At the PBEsol level, AuInSn2 (space group P-3m1) shows a lattice constant a of 4.472 Å, a lattice constant c of 5.933 Å, a density of 8.876 g/cm³ and a mean distance to the nearest neighbour of 2.865 Å. According to PBEsol, HfS4V (space group #119) (at 5 GPa) has a lattice constant a of 4.802 Å, a lattice constant c of 9.219 Å, a density of 5.587 g/cm³, a mean distance to the nearest neighbour of 2.380 Å and a mean distance from the V site to its 6 nearest neighbours of 2.389 Å. According to r2SCAN, a 2D sheet of CdMoO6Te has a lattice constant a of 5.278 Å, a mean distance to the nearest neighbour of 1.864 Å and a height between the outermost atoms of 7.824 Å. At the PBEsol level, AlGa2In3P6 (space group #157) (-2% biaxial strain in the (0001) plane) shows a lattice constant a of 6.774 Å, a lattice constant c of 6.659 Å, a density of 4.372 g/cm³, a mean distance to the nearest neighbour of 2.389 Å, a shortest distance from Ga to its first shell of neighbours of 2.351 Å and a longest distance from Ga to its first shell of neighbours of 2.381 Å. According to PBE, CoMoNiSi6 (space group #107) (+1.5% biaxial strain in the (001) plane) has a lattice constant a of 3.696 Å, a lattice constant c of 18.68 Å, a density of 4.974 g/cm³, a mean distance to the nearest neighbour of 2.348 Å, a shortest distance from Mo to its first shell of neighbours of 2.593 Å and a longest distance from Mo to its first shell of neighbours of 2.639 Å. Experimentally, PbZrS3 (Pnma) has a = 9.013, b = 3.766, c = 13.924 Å (diffraction, on the paper's own axes). According to PBE, PbZrS3 (space group Pnma) (-1.2% biaxial strain in the (010) plane) has a lattice constant a of 9.216 Å, a lattice constant b of 3.831 Å, a lattice constant c of 13.91 Å, a density of 5.337 g/cm³, a mean distance to the nearest neighbour of 2.590 Å and a shortest distance from S to its first shell of neighbours of 2.519 Å. In the lab, NaBF4 (Cmcm) shows a = 6.837, b = 6.262, c = 6.792 Å (diffraction, on the paper's own axes) and a density of 2.4 g/cm³ (ferruccite). At the PBEsol level, ferruccite (NaBF4) (space group Cmcm) shows a lattice constant a of 6.863 Å, a lattice constant b of 6.193 Å, a lattice constant c of 6.868 Å, a density of 2.498 g/cm³ and a mean distance to the nearest neighbour of 1.558 Å. At the PBE level, GaAl3AsSb3 (space group R3m) shows a lattice constant a of 4.318 Å, a lattice constant c of 42.32 Å, a density of 4.307 g/cm³ and a mean distance to the nearest neighbour of 2.613 Å. At the PBEsol level, Co4Hf3Ni2Si6 (space group #22) (+1% biaxial strain in the (001) plane) shows a lattice constant a of 5.283 Å, a lattice constant b of 9.715 Å, a lattice constant c of 15.56 Å, a density of 8.791 g/cm³, a mean distance to the nearest neighbour of 2.358 Å and a shortest distance from Si to its first shell of neighbours of 2.232 Å. In experiments on unstrained AuCuSn2 (P-3m1), a = 4.26, c = 5.269 Å (single crystal, X-ray diffraction). At the PBEsol level, AuCuSn2 (space group P-3m1) (-1.5% uniaxial strain along [1-100]) shows a lattice constant a of 4.196 Å, a lattice constant c of 5.240 Å, a density of 10.22 g/cm³, a mean distance to the nearest neighbour of 2.664 Å, a shortest distance from Cu to its first shell of neighbours of 2.620 Å and a longest distance from Cu to its first shell of neighbours of 2.721 Å. According to PBEsol, BiLiMg14O16 (space group #123) (-2% biaxial strain in the (001) plane) has a lattice constant a of 8.412 Å, a lattice constant c of 4.376 Å, a density of 4.356 g/cm³, a mean distance to the nearest neighbour of 2.022 Å, a shortest distance from Li to its first shell of neighbours of 2.144 Å and a longest distance from Li to its first shell of neighbours of 2.188 Å. According to PBE, Pb3HfF10 (space group Pmmm) has a lattice constant a of 3.822 Å, a lattice constant b of 6.923 Å, a lattice constant c of 7.670 Å, a density of 8.101 g/cm³ and a mean distance to the nearest neighbour of 2.349 Å. At the PBE level, Ni3PtSi4 (space group #6) (at 7.5 GPa) shows a lattice constant a of 5.210 Å, a lattice constant b of 3.396 Å, a lattice constant c of 5.657 Å, a density of 8.021 g/cm³, a mean distance to the nearest neighbour of 2.297 Å and a shortest distance from Pt to its first shell of neighbours of 2.368 Å. When In (distorted ccp, I4/mmm) is measured, the density is 7.31 g/cm³. At the PBE level, indium metal (space group #221) shows a lattice constant a of 3.064 Å, a density of 6.628 g/cm³ and a mean distance to the nearest neighbour of 3.064 Å. At the PBE level, CuFeY (space group #74) (+2% biaxial strain in the (001) plane) shows a lattice constant a of 5.172 Å, a lattice constant b of 5.270 Å, a lattice constant c of 7.385 Å, a density of 6.873 g/cm³, a mean distance to the nearest neighbour of 2.740 Å and a shortest distance from Y to its first shell of neighbours of 3.022 Å. According to PBE, ordered Ta0.25Nb0.75As0.5P0.5 (space group #8) has a lattice constant a of 12.08 Å, a lattice constant b of 3.380 Å, a lattice constant c of 6.862 Å, a density of 8.300 g/cm³, a mean distance to the nearest neighbour of 2.563 Å and a β of the conventional cell of 106.5 °. According to PBEsol, AlCuNiRu (space group #99) (-1% uniaxial strain along [001]) has a lattice constant a of 2.927 Å, a lattice constant c of 5.610 Å, a density of 8.646 g/cm³, a mean distance to the nearest neighbour of 2.473 Å, a shortest distance from Ru to its first shell of neighbours of 2.540 Å and a longest distance from Ru to its first shell of neighbours of 2.927 Å. According to PBE, Ti3W9Al4 (space group C2) (-0.8% biaxial strain in the (001) plane) has a lattice constant a of 7.027 Å, a lattice constant b of 7.047 Å, a lattice constant c of 10.03 Å, a density of 12.74 g/cm³, a mean distance to the nearest neighbour of 2.555 Å and a shortest distance from Ti to its first shell of neighbours of 2.476 Å. At the PBEsol level, ordered PbHf0.5Ti0.5O3 (space group #25) shows a lattice constant a of 4.013 Å, a lattice constant b of 7.931 Å, a lattice constant c of 4.212 Å, a density of 9.126 g/cm³, a mean distance to the nearest neighbour of 2.036 Å and a shortest distance from O to its first shell of neighbours of 1.762 Å. Experimentally, unstrained NbN (phase not stated) has a density of 8.4 g/cm³ (298 K). Experimentally, unstrained NbN (δ', anti-NiAs type, P63/mmc) has a = 2.968, c = 5.535 Å (nominal formula, NbNx). At the PBEsol level, delta′-niobium(III) nitride (space group #194) (+0.8% biaxial strain in the (0001) plane) shows a lattice constant a of 2.981 Å, a lattice constant c of 5.480 Å, a density of 8.418 g/cm³, a mean distance to the nearest neighbour of 2.200 Å, a shortest distance from N to its first shell of neighbours of 2.200 Å and a longest distance from N to its first shell of neighbours of 2.200 Å. At the PBE+D3(BJ) level, ordered Cd0.5Hg0.5Br2 (space group #115) (+0.75% biaxial strain in the (001) plane) shows a lattice constant a of 4.205 Å, a lattice constant c of 11.26 Å, a density of 5.275 g/cm³, a mean distance to the nearest neighbour of 2.651 Å, a shortest distance from Cd to its first shell of neighbours of 2.635 Å and a longest distance from Cd to its first shell of neighbours of 2.635 Å. When GeNi3 (Pm-3m) is measured, a = 3.57 Å (ordered Cu3Au type). According to PBE, L12 GeNi3 (space group #221) has a lattice constant a of 3.579 Å, a density of 9.011 g/cm³ and a mean distance to the nearest neighbour of 2.531 Å. In experiments on BiI3 (P-3), a = 7.498, c = 20.676 Å (diffraction). In experiments on BiI3 (R-3), the density is 5.64 g/cm³ (293 K). At the PBE+D3(BJ) level, bismuth(III) iodide (space group #147) shows a lattice constant a of 7.502 Å, a lattice constant c of 22.21 Å, a density of 5.426 g/cm³ and a mean distance to the nearest neighbour of 3.088 Å. At the PBE level, O6Pb2SnZr (space group #123) (at 9 GPa) shows a lattice constant a of 4.098 Å, a lattice constant c of 8.119 Å, a density of 8.774 g/cm³, a mean distance to the nearest neighbour of 2.199 Å and a mean distance from the Sn site to its 6 nearest neighbours of 2.034 Å.